We ran r2SCAN+U on BiCrTeO6 in P-31c and found that its magnetic moment is 0.0 μB per atom.

When LaLuO3 in R3c is calculated with r2SCAN (remark: without LO-TO splitting), the top zone-centre optical mode is 634 cm⁻¹.

When Tl2HgTe2 in Pbam is calculated with r2SCAN+rVV10, the incompressibility is 18 GPa.

We ran r2SCAN on Ta4VN5 in P-6m2 and found that its magnetic moment is 0.0 μB per atom.

When HgMoTe in P6_3/mmc is calculated with r2SCAN+rVV10, the computed band gap E_g is 0.0 eV.

We ran PBE on V2BO4 in Imm2 (ISPIN = 1) and found that its atomic volume is 8 Å^3/atom.

We ran PBE on AgAsS2 in Pc and found that its atomic volume is 22 Å^3/atom. As measured, AgAsS2 (R-3) has a volume of 21.44 Å³/atom (diffraction).

We ran r2SCAN+rVV10 on CdAu2O4 in I4_1/a and found that its magnetic moment is 0.0 μB per atom.

When U2OsSi in I4/mmm (ISPIN = 1) is calculated with r2SCAN, the calculated density is 16.83 g cm⁻³, the crystal binding energy relative to isolated atoms is 6.17 eV/atom and the DOS at E_F is 1.383 per eV per atom.

When CsAu3Se2 in P-3m1 is calculated with r2SCAN, the formation energy per atom is -0.5 eV/atom.

When TlBr in P4_2/nmc is calculated with HSE06, the computed band gap E_g is 2.8 eV. In experiments on TlBr (Pm-3m), the band gap is 2.7 eV.

When Pd3Pt3In2Ge in P-62m is calculated with r2SCAN, the formation energy per atom is -0.5 eV/atom.

When orthorhombic KClO4 is calculated with r2SCAN, the calculated density is 2.57 g cm⁻³, the ΔE vs. competing phases is 28 meV/atom and the crystal binding energy relative to isolated atoms is 2.99 eV/atom. Measurements on it find a density of 2520 kg/m³ (298 K).

We ran r2SCAN on RaSrZrO4 in C2/m and found that its calculated density is 6.66 g cm⁻³ and its crystal binding energy relative to isolated atoms is 6.20 eV/atom.

We ran HSE06 on SrFe2O4 in Cmc2_1 and found that its computed band gap E_g is 4.6 eV.

When ordered Ba0.5Ca0.5Zn in Pmc2_1 is calculated with r2SCAN, the atomic volume is 32 Å^3/atom.

When NaMn4AsTe3 in P4mm is calculated with r2SCAN+rVV10, the magnetic moment is 0.0 μB per atom.

When LiTaN2 in R-3m is calculated with r2SCAN, the magnetic moment is 0.0 μB per atom.

When TmAu3 in C2/m is calculated with PBE, the atomic volume is 20 Å^3/atom. Measurements on TmAu3 (Pmmn) find a volume of 18.83 Å³/atom (diffraction).

We ran r2SCAN on K2SrSnI6 in C2 and found that its calculated density is 3.60 g cm⁻³ and its crystal binding energy relative to isolated atoms is 2.84 eV/atom.

We ran r2SCANh on CsScTe2 in I-42d and found that its magnetic moment is 0.0 μB per atom.

We ran rev-vdW-DF2 on Cl2O in I4_1/amd and found that its computed smallest direct gap is 0.95 eV.

When LaPt2As2 in P4/nmm is calculated with r2SCAN, the computed band gap E_g is 0.0 eV.

When Ba2CoO4 in P21/c is calculated with PBE0, the atomic volume is 17 Å^3/atom. Experimentally, it has a volume of 16.64 Å³/atom (293 K, diffraction).

We ran r2SCAN+U on CsFeO2 in R-3c and found that its largest atomic magnetic moment is 3.66 Bohr magnetons, its magnetisation μ_0M is 0.00 T and its energy of the lowest non-ferromagnetic order relative to the ferromagnetic state is -349 meV per magnetic atom. In experiments on CsFeO2 (Pbca), the ordered moment is 3.9 μB (for Fe, neutron powder diffraction).

When Al4O3(AsO4)2 in P-1 is calculated with PBE, the rigidity modulus is 84.1 GPa and the Young's modulus is 209 GPa.

We ran r2SCAN+rVV10 on Nd2(OH)6·3H2O in Pmn2_1 (remark: 4f moments left out) and found that its magnetic moment is 0.0 μB per atom.

We ran r2SCAN on ordered Na0.25Li0.75N in Cmmm and found that its magnetic moment is 0.0 μB per atom.

We ran r2SCAN on KCoFeSe2 in I-4m2 and found that its formation energy per atom is -0.6 eV/atom.

When Ca2Ni17 in R-3m (transition: Curie) is calculated with PBE force theorem, mean field, the mean-field Curie temperature from the magnetic force theorem is 310 K.

When K2HgSnTe4 in I-42m is calculated with PBE, the formation energy per atom is -0.6 eV/atom.

We ran r2SCAN+rVV10 on TlSbO4 in Cmmm and found that its magnetic moment is 0.0 μB per atom.